Calculated properties

With r2SCAN, we obtain for Sr3CoO6 (C2/m) (on the lattice of Ba3CoO6) a DOS spin polarization near E<sub>F</sub> of -99.72 % and a highest spin moment of any atom of 1.732 μ_B.
With PET-MAD-S 1.6+D3(BJ) (machine-learned potential), we obtain for ZnGa<sub>2</sub>SnN<sub>4</sub> (I-42m) a G<sub>H</sub> of 88.68 GPa, a polycrystalline Young's modulus (Hill) of 226.9 GPa, an elastic tensor component C<sub>11</sub> of 231.0 GPa, an elastic tensor component C<sub>12</sub> of 138.4 GPa, an elastic tensor component C<sub>13</sub> of 138.9 GPa and an elastic tensor component C<sub>33</sub> of 246.6 GPa.
With HSE06+D3, we obtain for RhAlI<sub>6</sub> (C2) a computed minimum direct band gap of 2.413 eV.
Calculations on AlBAsSb (Pmm2) (+1% biaxial strain in the (001) plane) with SCAN yield an atomic volume of 21 Å^3/atom.
Calculations on CdZnHg2STe3 (Amm2) with PBEsol yield a G<sub>H</sub> of 16.19 GPa, a polycrystalline Young's modulus (Hill) of 43.62 GPa, an ω<sub>max</sub>(Γ) of the simulation cell of 230.8 cm^-1, a ΔH<sub>mix</sub> relative to CdHg<sub>3</sub>STe<sub>3</sub> (Amm2) and CdZn<sub>3</sub>STe<sub>3</sub> (Amm2) of 2.478 meV atom⁻¹, a Poisson's ratio ν<sub>H</sub> in the Hill approximation of 0.347 and a longitudinal sound speed in the polycrystalline material of 3.184 km s⁻¹.
Calculations on TiNi<sub>2</sub>P<sub>2</sub> (I4/mmm) with optPBE-vdW yield an average DOS within approximately ±0.2 eV of the Fermi level of 0.452 states/eV per atom.
With HSE06, we obtain for AgAlO<sub>2</sub> (P6<sub>3</sub>/mmc) a computed minimum direct band gap of 4.130 eV.
Calculations on SiC (P-6m2) (-2% uniaxial strain along [0001]) with r2SCAN+rVV10 yield an atomic volume of 14 Å^3/atom. In the lab, unstrained SiC (R3m) shows a volume of 10.33 Å³/atom (diffraction).
With PBEsol, we obtain for K2CaCdP2 (P-4m2) (remark: doubtful) a reciprocal of the direction-averaged inverse hole effective mass of 0.889 mₑ.
Calculations on SrPbO<sub>3</sub> (I4/mcm) with LDA yield an ω<sub>max</sub>(Γ) of the simulation cell of 633.4 cm^-1.
Calculations on Zr<sub>4</sub>CN<sub>3</sub> (P-3m1) with r2SCAN yield a basal-plane ρ<sub>e</sub>-ph at room temperature of 36.79 μΩ cm, a c-axis electron-phonon resistivity at room temperature of 15.28 μΩ cm, an electron-phonon interaction constant lambda of 0.479 and a mean free path of electrons at room temperature of 6.545 nm.
With r2SCAN, we obtain for Na4IrO4 (C2/m) a min. optical phonon freq. at Γ (imag. as negative) of 117.3 cm^-1.